We ran LDA on a nanosheet of monoclinic Zr2S2SeTe [Pm, #6] (1 layer) (remark: doubtful) and found that its work function is 5.18 eV. We ran r2SCAN+rVV10 on a nanosheet of hexagonal BN [P-6m2, #187] (2 layers) and found that its computed band gap is 5.05 eV. Experiment gives BN (P-6m2) an optical gap of 6.1 eV (film, 1 layer, 10 K, deep-UV reflectance and photoluminescence).